Simulation summary

BaSrSbCl [R3m] | rev-vdW-DF2 | atomic volume 38 Å^3/atom
As3 Ga1 In5 Sb3 [Pmm2], (100) biaxial strain, ε = +1.5% | PET-OMat-S (machine-learned potential) | atomic volume 33 Å^3/atom
MnRuRhGe [F-43m], -1% biaxial strain in the (001) plane | MACE-MPA-0 (machine-learned potential) | atomic volume 14 Å^3/atom
Al1 Ni1 [C2/m], (001) biaxial strain, ε = +3% | DFT (r2SCAN) | atomic volume 13 Å^3/atom [lab value: unstrained Al1 Ni1 (Pm-3m): volume 11.96 Å³/atom (diffraction)]
Ba8Sn3GeP8 [P1], -2.4% biaxial strain in the (001) plane | DFT-PBEsol | atomic volume 29 Å^3/atom
Hf4Ni4BiSb3 [Amm2] | r²SCAN+D3(BJ) | atomic volume 21 Å^3/atom
Al1 In3 Se4 [Cm], ordered P1 structure with 0% unlike-atom pairs | HSE06+D3 | atomic volume 29 Å^3/atom
Ca1 Hg1 Sn1 [P6_3/mmc] | hybrid DFT (HSE06) (remark: doubtful: it relaxed to a cell whose proportions differ from the given one's by over 8%) | atomic volume 28 Å^3/atom
Al1 Mn2 Pd3 [P4mm] | PET-OMat-S (machine-learned potential) | atomic volume 15 Å^3/atom
Hf1 N2 Si1 Zr4 [P-6m2] | HSE12s | atomic volume 17 Å^3/atom
Pd2 Si1 [P6_3/mmc], P = 5 GPa | PET-OMAD-S (machine-learned potential) | atomic volume 14 Å^3/atom [lab value: Pd2 Si1 (P-62m) at ambient pressure: volume 13.94 Å³/atom (diffraction)]
Al1 Ga1 In1 P3 [I4mm] | DFT-PBEsol | atomic volume 19 Å^3/atom